Simulation summary

[hybrid DFT (HSE06)] RuNi7Ge4 (P-3m1): computed E_gap = 0.0 eV
[SCAN] magnesium antimonate (P-421m): computed E_gap = 0.7 eV; vs lab value: MgSb2O6 (P42/mnm): optical gap = 4.3 eV (powder, optical)
[HISS] nickelic oxide (Ia-3) (remark: doubtful: the run may have ended in a false, metastable or unconverged electronic or spin state): computed E_gap = 0.0 eV
[optB88-vdW] Hf4AgIn3 (I4/mmm): computed E_gap = 0.0 eV
[r2SCAN50] AgCuMgSiS4 (I-4): computed E_gap = 5.5 eV
[DFT-PBEsol] Zr4Ir2Co (R-3m), +1% biaxial strain in the (0001) plane: computed E_gap = 0.0 eV
[DFT-PBEsol] BaCr4InO7 (F-43m): computed E_gap = 0.0 eV
[rVV10] C24H18N6 (P-1), pressure: 1 GPa (remark: doubtful: the gap is so narrow that the bands may be crossed or inverted): computed E_gap = 0.1 eV
[DFT-PBEsol] Ga8P7Sb (I-42m), (001)-plane biaxial strain: -1.6%: computed E_gap = 1.0 eV
[DFT-PBEsol] Cs3Rb3Bi2 (P3m1), (0001)-plane biaxial strain: -1.6%: computed E_gap = 0.0 eV
[PBEsol+DMFT] Fe6InGe (P4/mmm), on the lattice of Fe6AlGe: computed E_gap = 0.0 eV
[hybrid DFT (HSE06)] CdGa4Sb4S (R3m): computed E_gap = 0.8 eV
[EV93] Ba2CaSb2 (P-3m1), same cell size and shape as Ba2SrSb2: computed E_gap = 0.5 eV
[HSE06+D3(BJ)] C6H2Br4 (P21/c), same cell size and shape as C6H2Cl4: computed E_gap = 4.2 eV
[hybrid DFT (HSE06)] KTlHg2Sb2 (P-3m1): computed E_gap = 0.0 eV
[HSEsol] BaCaMg4As4 (Cmme): computed E_gap = 1.0 eV
[DFT (r2SCAN)] SnGe2Si2 (Imm2): computed E_gap = 0.2 eV
[rev-vdW-DF2] WHf2S4Se2 (P3m1): computed E_gap = 0.0 eV
[DFT-PBEsol] CsMnOsO6 (P312): computed E_gap = 0.0 eV
[DSH] HfZrSi2O8 (P-42m): computed E_gap = 5.0 eV
[hybrid DFT (HSE06)] Sr3Ca3Ge10 (C2): computed E_gap = 0.0 eV
[optB88-vdW] Sb2O2Se (Immm), pressure: 2 GPa: computed E_gap = 0.0 eV
[DFT (r2SCAN)] C10H8BrN3O2 (P21/m): computed E_gap = 2.5 eV
[optB88-vdW] V3Cr4 (R-3): computed E_gap = 0.0 eV
[DFT (r2SCAN)] Li3Zn (Fm-3m): computed E_gap = 0.0 eV
[DFT (r2SCAN)] Na6AsPS8 (Pm): computed E_gap = 2.6 eV
[hybrid DFT (HSE06)] Ca2CdO3 (C2/c): computed E_gap = 3.5 eV
[hybrid DFT (HSE06)] LaZn3Al (I4mm): computed E_gap = 0.0 eV
[SCAN+rVV10] Hf4SnS4Se6 (P3m1), +3% strain applied along the [1-100] axis: computed E_gap = 0.6 eV
[DFT (r2SCAN)] spinel GeFe2O4, (111)-plane biaxial strain: -2%: computed E_gap = 0.0 eV; vs lab value: unstrained GeFe2O4 (spinel, Fd-3m): optical gap = 2.3 eV (single crystal, approximate, optical absorption edge)
[hybrid DFT (HSE06)] Cu2PbS3 (Cc): computed E_gap = 0.0 eV
[HSE06+D3] carbonyl sulphide (R3m): computed E_gap = 6.2 eV